Computed values

HfO2 [P42/nmc] was studied in GGA-PBEsol, where its lowest zone-center optical phonon frequency (negative if imaginary) equals 101.2 cm⁻¹ and its orientationally averaged electronic relative permittivity ε_r,∞ equals 5.030. Experimentally, HfO2 (phase not stated) has an electronic permittivity of 4 (refractive index squared). C15 YRh2 ((001) plane strained biaxially by -2.25%, remaining dimensions unchanged) was studied in CHGNet 0.3.0 (machine-learned potential), where its strain energy equals 22.55 meV atom⁻¹ and its mean in-plane normal stress in the tension-positive convention equals -9.152 GPa. Within DFT-LDA, ordered MoS1.5Te0.5 [P-6m2] ((0001) in-plane biaxial strain of +1%) is found to have a strain energy of 3.112 meV atom⁻¹ and a mean in-plane normal stress in the tension-positive convention of 2.627 GPa. PbBaZr2O6 [P4/mmm] (+2% uniaxial strain along [100]) was studied in GLLB-SC, where its computed direct band gap equals 6.072 eV. Within revPBE, CdGeNBi [P3m1] (at 2 GPa) is found to have a density of states within about 0.2 eV of the Fermi energy of 0.163 states/eV per atom. Within GGA-PBE, Zr2Ag [Cmmm] is found to have a density of 7.697 g/cm³, an average nearest-neighbour interatomic distance of 3.026 Å, a lattice parameter a of 4.334 Å, a unit-cell edge length b of 13.25 Å and a unit-cell edge length c of 4.361 Å. Within PET-OMat-S (machine-learned potential), CuScSe2 [I-42d] is found to have a modulus of rigidity (Hill average) of 9.49 GPa, a modulus of elasticity (Hill average) of 27.00 GPa, an elastic tensor component C11 of 65.32 GPa, an elastic tensor component C12 of 51.57 GPa, an elastic tensor component C13 of 54.58 GPa and an elastic tensor component C33 of 71.88 GPa. ordered W0.25Mo0.75S1.5Se0.5 [P3m1] was studied in DFT-LDA, where its computed bandgap equals 0.46 eV. ordered Zr0.5Ti4.5Ge3 [Amm2] (pressurized to 9 GPa) was studied in r²SCAN, where its maximum distance from Ge to its first-shell neighbors equals 3.024 Å and its volume strain ε_V equals -5.610 %. HfGeSi2O8 [P3m1] was studied in GGA-PBEsol, where its mean atomic volume equals 20.7 Å3/atom. ordered Cd0.5Hg0.5S [P-4m2] was studied in Stillinger-Weber (force field), where its incompressibility equals 65 GPa. Pr3CdC [Pm-3m] (constrained to the Pr3AlC lattice) was studied in r²SCAN, where its magnetization M equals 1.52 Bohr magnetons per atom. Zn2SnGeO6 [R3] was studied in SevenNet-l3i5 (machine-learned potential), where its modulus of rigidity (Hill average) equals 79.14 GPa, its modulus of elasticity (Hill average) equals 206.9 GPa, its elastic tensor component C11 equals 316.0 GPa, its elastic tensor component C12 equals 146.1 GPa, its elastic tensor component C13 equals 110.7 GPa and its elastic tensor component C33 equals 258.3 GPa. Within rVV10, ordered Ge0.3Si0.7 [Imm2] ((001) in-plane biaxial strain of -1.5%) is found to have a computed bandgap of 0.36 eV. When Ge0.3Si0.7 (alloy, amorphous) is measured, the optical gap is 1.5 eV (film, hydrogenated (a-SiGe:H), Tauc plot). Within r2SCAN+rVV10, Lu2Ge2O5 [P-3m1] is found to have a conduction-band effective mass of 0.38 m_0. Within HSE, InAl2P3 [P3m1] ((0001) in-plane biaxial strain of -3.6%) is found to have a computed direct band gap of 2.549 eV. Within GFN1-xTB (tight binding), SnSi5Ge6 [C2] (remark: without LO-TO splitting) is found to have a highest-frequency Γ mode without LO–TO splitting of 344 cm⁻¹. CaGeS2 [R-3m] was studied in SevenNet-0 (machine-learned potential) (remark: without LO-TO splitting), where its highest-frequency Γ mode without LO–TO splitting equals 280 cm⁻¹. Rh2NiCu2 [Immm] was studied in WC (remark: doubtful: it includes the strain energy of another functional's geometry), where its formation energy per atom equals 0.07 eV/atom. cubic perovskite strontium molybdate(IV) (pressurized to 2 GPa) was studied in rev-vdW-DF2, where its mean atomic volume equals 12.6 Å3/atom. Within GGA-PBEsol, ScMn2AlC [P4/mmm] (spin-unpolarized) is found to have a density of states within about 0.4 eV of the Fermi energy of 1.017 states/eV per atom and an E − E_FM (FM-initialized reference) of 87.72 meV per Mn atom. Within GGA-PBEsol, perovskite-type Mn4C (remark: doubtful) is found to have a magnetization M of 0.01 Bohr magnetons per atom. TaMo3C4 [Cmmm] was studied in GGA-PBE, where its mean atomic volume equals 10.6 Å3/atom. MgZn2O3 [P3m1] was studied in GGA-PBEsol, where its computed bandgap equals 1.27 eV. When MgZn2O3 (alloy, P63mc) is measured, the band gap is 3.99 eV (film, optical transmission).